Computed values

Calculations on ZrGe2N4 [R3m] (under uniaxial strain of +3% in the [0001] direction) with DFT-PBEsol yield a cell volume per atom of 11.5 Å^3/atom.
With DFT-PBE, we obtain for a sheet of indium(I) iodide (+0.8% in-plane biaxial strain) a VBM depth below vacuum of 4.69 eV.
Calculations on copper zinc oxide (CuZnO2) [P3m1] with MACE-MPA-0 (machine-learned potential) yield a compression modulus of 126 GPa.
Calculations on ordered Hf0.5Zr0.5O2 [Pc] (under uniaxial strain of -2.4% in the [001] direction) with SevenNet-0 (machine-learned potential) yield a cell volume per atom of 11.4 Å^3/atom.
With HSE06@PBE, we obtain for TlBiTe2 [R-3m] a theoretical energy gap of 0.72 eV.
With MACE-MPA-0 (machine-learned potential), we obtain for niobium chromium nitride (Nb4CrN5) [R-3m] a formation energy from the elements of -0.84 eV atom⁻¹.
Calculations on FeCoPtNi intermetallic [Pmmm] (external pressure of 6 GPa) with EAM (force field) yield a cell volume per atom of 11.4 Å^3/atom.
Calculations on a sheet of ordered Sn0.5Ge0.5HfO3 (+1.5% in-plane biaxial strain) with DFT-r2SCAN yield a mean NN distance of 2.055 Å, a height difference Δz between the highest and lowest atoms of 4.156 Å, a minimum first-shell coordination distance d_min of Ge of 2.002 Å and a largest Ge–ligand distance in the first coordination shell of 2.002 Å.
Calculations on In3Sn intermetallic [I4/mmm] with PET-OMat-S (machine-learned potential) yield a softest optical mode frequency at q = 0 (negative if unstable) of 54.89 cm^-1.
With DFT-r2SCAN, we obtain for a sheet of ordered InSe0.5S0.5 an electron effective mass of 0.23 m0.
With DFT-PBEsol, we obtain for NbMnPb intermetallic [P-62m] a cell volume per atom of 18.3 Å^3/atom.
With DFT-PBE, we obtain for diamond (carbon) a cell volume per atom of 5.7 Å^3/atom. When it is measured, the volume is 5.67 Å³/atom (293 K, diffraction).
With rSCAN, we obtain for hafnium niobium vanadium silicide (Hf2NbVSi4) [Pmmm] (same cell size and shape as Ti2NbVSi4) a density of states N(E) averaged over approximately EF ± 0.2 eV of 0.471 states/eV per atom.
Calculations on R8 silicon [R-3] with PW91 yield a cell volume per atom of 18.3 Å^3/atom. Experiment gives Si (Fd-3m) a volume of 20.02 Å³/atom (300 K, diffraction).
With DFT-PBEsol, we obtain for HfSnO4 [Pmma] a theoretical energy gap of 2.89 eV.
With DFT-r2SCAN, we obtain for 4H-zinc sulfide (starting from the P63mc structure) an energy relative to the Cm phase of 0.28 meV per atom.
With DFT-PBEsol, we obtain for ordered In0.25Ga0.25Al0.5N [P-42m] (under biaxial strain of +1% in the (001) plane) a cell parameter a of 4.607 Å, a c-axis lattice parameter of 4.492 Å, a density of 5.130 g/cc, a mean NN distance of 1.950 Å, a minimum first-shell coordination distance d_min of Al of 1.918 Å and a largest Al–ligand distance in the first coordination shell of 1.918 Å.
Calculations on Mg3Cu2O4Cl2 [I4/mmm] (external pressure of 3 GPa) with DFT (LDA) yield a cell volume per atom of 11.6 Å^3/atom.
Calculations on a sheet of SnSSe with PBE+D3(BJ) yield a theoretical smallest direct gap of 1.375 eV.
Calculations on NiFe intermetallic [R-3m] with vdW-DF-C09 yield a density of states N(E) averaged over approximately EF ± 0.2 eV of 0.913 states/eV per atom, an average Fermi velocity of 3.410 10⁵ m/s, a spin polarization near the Fermi level of -59.92 % and a maximum local spin moment of 2.515 μB. In experiments on Fe0.5Ni0.5 (alloy, Fm-3m), the ordered moment is 2.54 μB (single crystal, for Fe, 300 K, disordered, neutron scattering).
Calculations on indium nitride with DFT-PBE yield a compression modulus of 122 GPa. When it is measured, the bulk modulus is 126 GPa (wurtzite).
Calculations on Co2NiIn intermetallic [I4/mmm] (under biaxial strain of +1.2% in the (001) plane) with DFT-PBE yield a net magnetic moment μ of 0.80 Bohr magnetons per atom.
Calculations on ordered Sn0.2Si0.8C [I-4] with GLLB-SC yield a hole conductivity effective mass (directional harmonic mean) of 0.496 m0.
Calculations on ordered Sc2IrIn0.5Al0.5 [Pmmm] with PET-OMat-S (machine-learned potential) yield a compression modulus of 99 GPa.
Calculations on GeSi2 [Imm2] (+1.6% biaxial strain in (001), no Poisson relaxation) with DFT-r2SCAN yield an elastic strain energy of 6.613 meV per atom and a ⟨σ∥⟩ (tension positive) of 3.180 GPa.
With DFT-r2SCAN, we obtain for a sheet of tungsten disulfide (+1.5% in-plane biaxial strain) (remark: without LO-TO splitting) a highest-frequency Γ mode without LO–TO splitting of 428 cm^-1.
Calculations on CdSnS2 [I4/mcm] with DFT-PBEsol yield a formation energy from the elements of -0.04 eV atom⁻¹.
With DFT-r2SCAN, we obtain for ordered Ge0.5Si0.5O2 [P321] (P321 ordering, 62% unlike pairs) a cell volume per atom of 16.6 Å^3/atom.
Calculations on Ta2WMoP4 [Pmm2] with DFT-PBEsol yield a formation energy from the elements of -0.81 eV atom⁻¹.
With DFT-r2SCAN, we obtain for CoAl3 [P4/mmm] (+2.4% biaxial strain in the (001) plane) (remark: doubtful) an elastic strain energy of 10.95 meV per atom.
With DFT-PBE, we obtain for a sheet of BiSbSe3 a theoretical energy gap of 0.59 eV.
With DFT (LDA), we obtain for SrMgNb2O6 [P4/mmm] a formation energy from the elements of -2.91 eV atom⁻¹.